When calcium nickel nitride (Ca2NiN2) (#139) is calculated with PBE0, the volume is 15 Å³ per atom. Measurements on it find a volume of 15.56 Å³/atom (297 K, diffraction).
We ran DFT-PBEsol on ferroelectric LiTaO3 (R3c) (-3% uniaxial strain along [0001]) and found that its volume is 10 Å³ per atom. When unstrained LiTaO3 (R3c) is measured, the volume is 10.56 Å³/atom (diffraction).